Crystal; Space group; System; Functional; Remark; Theoretical band gap [eV]; experiment
PbSn5S6; C2/m, #12; -; SG4; -; 0.00; -
Nb4CuGaC2; P-6m2, #187; -; HSE; -; 0.00; -
Ti3Mo3Ge2Si; P-62m; +2% uniaxial strain along [0001]; HSE; -; 0.00; -
PtPd3; P-6m2, #187; -; HISS; -; 0.00; -
Al4Se3SCl4; P1, #1; -; HSE06+D3; -; 4.58; -
Mg3Zn3S4Se2; P4mm, #99; -; HSE; -; 1.27; -
AgGaSSe; R3m, #160; -; MGGAC; -; 0.00; AgGaSSe (alloy, I-42d): band gap 2.33 eV (nanostructure, UV-vis absorption edge extrapolation)
ZrTi4VN6; P3m1, #156; -; HSE; -; 0.00; -
CaMgAu2Si; I-4m2, #119; -; HSE; -; 0.00; -
hcp Co; P63/mmc; -; HSE; doubtful: it relaxed to a cell whose proportions differ from the given one's by over 8%; 0.00; band gap 0 eV (a metal, no gap)
HgGe2Sn2Te5; Imm2, #44; -; r²SCAN; -; 0.00; -
Cd3Hg3Se2Te4; Cm; +2.4% uniaxial strain along [010]; HSE; -; 0.62; -
C49 zirconium disilicide; -; +3% [100] uniaxial strain, lateral dimensions fixed; HSE; -; 0.00; unstrained ZrSi2 (Cmcm): band gap 0 eV (metallic, no gap)
Mg3Rh3Ge; R-3m; -; HSE; -; 0.00; -
α-manganese selenide; Fm-3m, #225; -; HSE; not the ground state; 1.06; band gap 2.5 eV (NaCl type)
WPdNi; Cmcm; -; HSE; -; 0.00; -
Ba3SrTa2O9; P-3m1, #164; -; HSE; -; 5.05; -
ScInBiO2; I4mm, #107; -2.4% equibiaxial strain in (001); r²SCAN; -; 0.00; -
FeRhCoSi; F-43m; +2% uniaxial strain along [001], other dimensions held; rev-vdW-DF2; -; 0.00; -
In2Ag2SnSb; P4mm, #99; -; HISS+SOC; -; 0.00; -
NaIrS2; R-3m, #166; -; WC; -; 0.94; -
RaAuTeF; P4/nmm, #129; -; HSE12s; -; 1.36; -
Cs2ZrBr5I; I4mm, #107; -; TASK; -; 3.32; -
ordered Ca2MgSb0.5As0.5Bi; Cm, #8; -; GW (G₀W₀@r2SCAN); -; 1.33; -